Crystal; Space group; System; Method; Remark; Result; measured
Hf2InN; R-3m; -; DFT (PBEsol); -; lowest Γ-point phonon frequency excluding acoustic modes (imaginary reported as negative) 83.41 cm⁻¹; -
Pt5ZnSe; P4/mmm; -; DFT (PBEsol); -; "C33 214.8 GPa; C44 55.13 GPa; VRH Poisson's ratio 0.371; vL (polycrystal) 3.972 km s⁻¹; transverse sound velocity vt of the polycrystalline aggregate 1.801 km s⁻¹; Debye temperature (elastic) 241.1 K"; -
Co2CuAl2; Cm, no. 8; -; DFT (PBEsol); -; net spin moment 0.31 Bohr magnetons per atom; -
Mg3CuAg2; P4/mmm, no. 123; on the lattice of Mg3AuAg2; DFT (PBEsol); -; calculated VBM–CBM gap 0.00 eV; -
KNbO3; Amm2; -2.4% biaxial strain in the (001) plane; MACE-MPA-0 (machine-learned potential); -; "strain energy 13.81 meV atom⁻¹; avg. in-plane stress (+ = tension) -6.869 GPa"; -
Na2PbS2; P-3m1, no. 164; -; DFT (PBEsol); -; "C13 30.39 GPa; C33 55.13 GPa; C44 26.23 GPa; VRH Poisson's ratio 0.288; vL (polycrystal) 3.949 km s⁻¹; transverse sound velocity vt of the polycrystalline aggregate 2.156 km s⁻¹"; -
PbLaS2F; P4/nmm, no. 129; -; HISS+SOC; -; "calculated lowest direct bandgap 1.567 eV; hole effective mass (harmonic mean over directions) 0.921 mₑ"; -
KLa2TaS4O2; P-1, no. 2; -; r²SCAN+D3(BJ)-ATM; -; calculated lowest direct bandgap 1.927 eV; -
monoclinic InSe; -; -; HSE06+D3(BJ); -; calculated VBM–CBM gap 1.66 eV; InSe (R3m): band gap 1.26 eV (300 K, Photoluminescence)
Ag3AsO4; P-43n, no. 218; +2% biaxial strain in the (001) plane; DFT-LDA; -; electronic DOS in a window of about ±0.4 eV centered on the Fermi energy 0.317 states/eV per atom; -
Ba2TcH7; Cm; +4.5% shear strain between [001] and [010]; vdW-DF3-opt2; -; "strain energy 0.723 meV atom⁻¹; τ 0.365 GPa"; -
CdHg2Zn2S5; R3m; on the lattice of MgHg2Zn2S5; DSH; -; calculated VBM–CBM gap 1.90 eV; -
Hg3Mg3Se5Te; P3m1, no. 156; -; r2SCAN meta-GGA; -; hole effective mass (harmonic mean over directions) 0.171 mₑ; -
Pb2Ge2S3Se; R-3m; -; rev-vdW-DF2; doubtful: the gap is so narrow that the bands may be crossed or inverted; calculated lowest direct bandgap 0.095 eV; -
Ba2LuPO6; Fm-3m, no. 225; -0.8% biaxial strain in the (001) plane; r2SCAN meta-GGA; -; calculated lowest direct bandgap 5.279 eV; -
Ba2In2O5; Ima2; +2.4% uniaxial strain along [100]; r2SCAN meta-GGA; without LO-TO splitting; top zone-centre optical mode 660 cm⁻¹; -
MgSnO3; Imma, no. 74; -; rigid-ion Morse (force field); -; average volume per atom 11.4 Å³/atom; -
Li2CdBr4; P-42m, no. 111; -; MACE-MPA-0 (machine-learned potential); -; "C44 9.79 GPa; VRH Poisson's ratio 0.304; vL (polycrystal) 2.371 km s⁻¹; transverse sound velocity vt of the polycrystalline aggregate 1.258 km s⁻¹; Debye temperature (elastic) 133.1 K"; -
Cs4BeSb2; R-3m, no. 166; -; DD-RSH-CAM; -; calculated VBM–CBM gap 2.20 eV; -
HfAuIn; F-43m, no. 216; -; SCAN; -; average volume per atom 21.6 Å³/atom; -
Mg3Rh2PtIn3; P-62m, no. 189; -; DFT-LDA; -; electronic DOS in a window of about ±0.2 eV centered on the Fermi energy 0.453 states/eV per atom; -
Ag2Al; Cm; -; r²SCAN+D4; -; electronic DOS in a window of about ±0.2 eV centered on the Fermi energy 0.264 states/eV per atom; -
BeTe; P42/mnm, no. 136; -; HSE03; -; calculated VBM–CBM gap 2.49 eV; BeTe (F-43m): band gap 2.8 eV (indirect)
ordered CsMg0.5Cd0.5As; P-4m2, no. 115; -; DFT (PBEsol); -; K0 21 GPa; -
Ti3S2Te4; P3m1, no. 156; at 2 GPa; rVV10; doubtful: the average over energy may be far from the value at the Fermi level itself, and can even change the other way; electronic DOS in a window of about ±0.2 eV centered on the Fermi energy 0.500 states/eV per atom; -
NbAs2; C2/m; -; r2SCAN meta-GGA; -; "shortest center-to-vertex distance in the As coordination polyhedron 2.444 Å; longest As bond length in the first coordination shell 3.064 Å"; -
Y2Se3; Fddd; -; r²SCAN+D3(BJ); -; average volume per atom 28.5 Å³/atom; -
SrHOI; P63mc, no. 186; at 1.5 GPa; r2SCAN meta-GGA; -; εs 6.6; -
PdAu2In; Fm-3m, no. 225; -; r2SCAN meta-GGA; -; average volume per atom 17.6 Å³/atom; -
Ra2YMoO6; Fm-3m, no. 225; -; HSE06 hybrid DFT; -; "electronic DOS in a window of about ±0.2 eV centered on the Fermi energy 0.323 states/eV per atom; shear modulus (VRH average) 77.46 GPa; E_Hill 198.1 GPa; C11 272.5 GPa; C12 87.83 GPa; C44 68.86 GPa"; -
α-cristobalite SiO2; P41212; +1% biaxial strain in the (110) plane; r2SCAN meta-GGA; -; lowest Γ-point phonon frequency excluding acoustic modes (imaginary reported as negative) 39.37 cm⁻¹; -
Na2TlInBr4; P2/m; -3% uniaxial strain along [100]; HSE06+BSE; -; n_BSE(589 nm) 2.317; -